[r²SCAN] NpPt (Cmcm), +2% isotropic strain within the (001) plane: net spin moment = 2.07 μB/atom
[GGA-PBEsol] Sr2Cr2O5 (Pmmm), on the lattice of Sr2Ti2O5: net spin moment = 0.58 μB/atom
[GGA-PBEsol] L12 FePt3, under uniaxial strain of +1.6% in the [111] direction (remark: not the ground state): net spin moment = 1.07 μB/atom; vs lab value: unstrained Fe0.25Pt0.75 (alloy, Fm-3m): saturation moment per atom = 0.94 μB (4.2 K, magnetization)
[r²SCAN+rVV10] NiVO4 (C2/m), under uniaxial strain of +1.5% in the [010] direction: net spin moment = 0.17 μB/atom
[r²SCAN+rVV10] ordered CrBr3.5Cl0.5 (Cm): net spin moment = 0.40 μB/atom
[MS-B86bl] Cr2PdS6 (P-31m), under 2 GPa pressure: net spin moment = 0.50 μB/atom
[HSE] CrPt4NiP (P4/mmm): net spin moment = 0.70 μB/atom
[GGA-PBEsol] MnAu3Mg (P21/m): net spin moment = 0.78 μB/atom